CrBO4 (I-4) by r2SCAN+rVV10 (remark: doubtful) => hole conductivity effective mass (directional harmonic mean) 3.462 m0
cubic FeGaMnV (F-43m) by rVV10 => ΔE_f -0.22 eV atom⁻¹
tetragonal ordered AlSb0.5P0.5 (I-42d) by r2SCAN meta-GGA => median energy of optical transitions 4.483 eV
rock salt BaS, (111) biaxial strain, ε_∥ = +2.4%, ε_⊥ = 0 by GW (G0W0 from HSE06) => calculated bandgap energy 3.94 eV; vs experiment: unstrained BaS (NaCl structure, Fm-3m): band gap 3.81 eV (2 K, indirect, X-Gamma)
orthorhombic AgAu2Cd2MgY3 (Ama2) by r2SCAN meta-GGA => calculated density 8.287 g/cm^3, mean nearest-neighbour distance 2.875 Å, unit-cell edge length a 7.967 Å, b-axis length 13.27 Å, unit cell dimension c 7.715 Å
Al2AgAuO4 (P-6m2) by r2SCAN meta-GGA => ΔE_f -2.18 eV atom⁻¹
Ti2WC2 (P4/mbm) by r2SCAN meta-GGA (remark: without LO-TO splitting) => highest optical phonon frequency at Γ 630 cm^-1
Al4PAs3 (Amm2), on the lattice of Ga4PAs3 by DFT (PBEsol) => G_H 40.99 GPa, Young's modulus (Voigt–Reuss–Hill average) 105.0 GPa, Voigt-Reuss-Hill Poisson ratio ν_VRH 0.281, longitudinal wave speed c_L in a polycrystal 6.263 km s⁻¹, aggregate shear-wave velocity V_S 3.456 km s⁻¹
O1-NiO2 (P-3m1), +1.5% uniaxial strain along [0001] by rVV10 (remark: doubtful: it relaxed to a cell whose proportions differ from the given one's by over 8%) => hole conductivity effective mass (directional harmonic mean) 3.358 m0, elastic strain energy 0.305 meV atom⁻¹, uniaxial tensile stress (negative in compression) 0.628 GPa
Li3NbO4 (I-42m), on the lattice of Li3VO4 by DFT (PBEsol) => bulk modulus K 87 GPa
trigonal Ag2NaSe2Tl (P-3m1) by GAM => ΔE_f -0.33 eV atom⁻¹
rhombohedral BiCl6Li2Tl (R-3) by r2SCAN meta-GGA (remark: doubtful) => cell volume per atom 29.0 Å³/atom
L11 CuPt (R-3m) by OFR2 => cell volume per atom 13.5 Å³/atom
RuIrO4 (Cmmm), +2% uniaxial strain along [010] by optB88-vdW => N(E) within ~0.2 eV of E_F 0.495 states/eV per atom, elastic strain energy 5.541 meV atom⁻¹, uniaxial tensile stress (negative in compression) 8.109 GPa
trigonal AlBaCuF6 (P312), external pressure of 1.5 GPa by HSE06 hybrid DFT => calculated smallest valence-to-conduction band gap at the same k-point 3.488 eV
β-oxygen (O), external pressure of 1 GPa by TASK => magnetic moment 1.00 μB/atom
monoclinic N3Nb2V (Cm), +1.2% uniaxial strain parallel to [100] by optB86b-vdW => N(E) within ~0.4 eV of E_F 0.294 states/eV per atom
tetragonal AuBi3In3 (I4mm) by HSE06 hybrid DFT => calculated bandgap energy 0.00 eV
tetragonal Co4Hf3V (P4/mmm), +2% isotropic strain within the (001) plane by PBEsol+DMFT => max. long-lived d moment (PM state) 0.754 Bohr magnetons, largest instantaneous d-shell magnetic moment 2.042 Bohr magnetons, quasiparticle mass enhancement 1/Z 1.856
monoclinic AgBiCa2Te4 (P2/m) by DFT-LDA => ΔE_f -0.81 eV atom⁻¹
CO2 (Pbcn), at 4 GPa by SevenNet-0+D3(BJ) (machine-learned potential) => cell volume per atom 10.7 Å³/atom; vs experiment: CO2 (Pa-3) at ambient pressure: volume 14.82 Å³/atom (150 K, diffraction)
FePd2Ni (P2/m) by PET-OMat-S (machine-learned potential) => G_H 90.66 GPa, Young's modulus (Voigt–Reuss–Hill average) 217.7 GPa, Voigt-Reuss-Hill Poisson ratio ν_VRH 0.200, longitudinal wave speed c_L in a polycrystal 4.809 km s⁻¹, aggregate shear-wave velocity V_S 2.944 km s⁻¹, Debye temperature derived from elastic moduli 411.6 K
cubic HfNaNbO6Sr (F-43m) by DFT (PBEsol) => ΔE_f -3.04 eV atom⁻¹
trigonal C2N2Nb3W (P3m1) by DFT (PBEsol) => N(E) within ~0.2 eV of E_F 0.256 states/eV per atom
Ca2PbI6 (P-31m) by r2SCAN+D3(BJ) => C13 7.05 GPa, C33 17.04 GPa, C44 5.33 GPa, Voigt-Reuss-Hill Poisson ratio ν_VRH 0.267
monoclinic Ba5BiO2P (Cm) by DFT (PBEsol) => hole conductivity effective mass (directional harmonic mean) 0.931 m0
trigonal Al3Co4Nb2 (P-3m1) by DFT-LDA (remark: doubtful) => cell volume per atom 12.6 Å³/atom
rhombohedral HRbSeZn (R-3m) by PBEsol+D3(BJ) => cell volume per atom 21.5 Å³/atom
tetragonal CoCr4IrSi2 (P-4m2) by DFT-LDA (remark: doubtful) => N(E) within ~0.2 eV of E_F 0.884 states/eV per atom, spin polarization around the Fermi energy 82.51 %, maximum local spin moment 1.559 Bohr magnetons
monoclinic ordered Na0.5Li0.5RuO3 (C2) by revTPSS => N(E) within ~0.2 eV of E_F 0.407 states/eV per atom
orthorhombic ordered Sr0.5Ca0.5NiAl3 (Amm2) by r2SCAN+rVV10 => ΔE_f -0.36 eV atom⁻¹
AlGa (Cmcm) by r2SCAN meta-GGA => ΔE_f 0.19 eV atom⁻¹